Simulation summary

C1 N2 Nb2 W1 (space group P3m1, No. 156), +1.6% axial strain in the [0001] direction; revTPSS; density of states within about 0.2 eV of the Fermi level 0.146 states/eV per atom
chromium silicon tritelluride, 2D sheet, under an in-plane biaxial strain of +2%; DFT (PBE); ionization potential 5.22 eV
C1 Cr2 N3 Ta2 (space group C2/m, No. 12); DFT (PBEsol); formation energy -0.73 eV per atom
Al6 Nb1 Ti1 (space group C2/m, No. 12); MACE-MPA-0 (machine-learned potential) (remark: without LO-TO splitting); highest zone-center phonon frequency 351 cm⁻¹
O6 Pt1 S1 Sr2 (space group C2/m, No. 12); DFT (PBEsol); density 5.921 g/cm³; mean distance to the nearest neighbour 1.888 Å; lattice constant a 10.10 Å; lattice constant b 5.242 Å; lattice constant c 5.597 Å; β of the conventional cell 109.4 °
Al1 Co4 Ta1 (space group F$\bar{4}$3m, No. 216); DFT (PBEsol); volume 11.7 Å³ per atom
Lu4 O1 Sb2 (space group I4/mmm, No. 139); MACE-MPA-0 (machine-learned potential) (remark: doubtful: it relaxed to a cell whose proportions differ from the given one's by over 8%); bulk modulus 78 GPa
hexagonal close-packed zinc metal; DFT (PBEsol); lattice constant a 2.614 Å; lattice constant c 4.790 Å; density 7.663 g/cm³; mean distance to the nearest neighbour 2.614 Å; shortest distance from Zn to its first shell of neighbours 2.614 Å; longest distance from Zn to its first shell of neighbours 2.831 Å [expt.: a = 2.66, c = 4.96 Å (hcp), density 7.2 g/cm³ (293 K)]
MoSi2-type Au$_{2}$Al (space group I4/mmm, No. 139), at 8 gigapascals; WC; density of states within about 0.2 eV of the Fermi level 0.230 states/eV per atom; mean Fermi velocity 11.62 10⁵ m/s
rutile germanium oxide, (100) biaxial strain, ε = +1%; rigid-ion Morse (force field); energy relative to the unstrained cell 3.053 meV/atom; mean in-plane stress, positive in tension 5.157 GPa
ordered HgS$_{0.8}$Te$_{0.2}$ (space group I$\bar{4}$m2, No. 119), (100) biaxial strain, ε = +1%; DFT-LDA; volume 26.7 Å³ per atom
Co6 Fe1 Mn1 (space group P4/mmm, No. 123); MEAM (force field) (remark: without LO-TO splitting); highest zone-center phonon frequency 274 cm⁻¹
Ag1 Bi1 Cl4, 2D sheet, uniaxial ε = +2% along the shortest lattice translation; DFT (PBE) (remark: doubtful); hole mass (harmonic mean over directions) 1.668 m_e
Al10 Co3 Pt1 Rh1 (space group Pm, No. 6), (001) biaxial strain, ε = +1.5%; DFT (PBEsol); volume 15.9 Å³ per atom
ScPb2BiO6 (space group Imm2); DFT (PBE); hole mass (harmonic mean over directions) 0.952 m_e
B2 HfOs, (111) biaxial strain, ε = +1%; PW91; volume 17.5 Å³ per atom [expt.: unstrained HfOs (Pm-3m): volume 16.99 Å³/atom (diffraction)]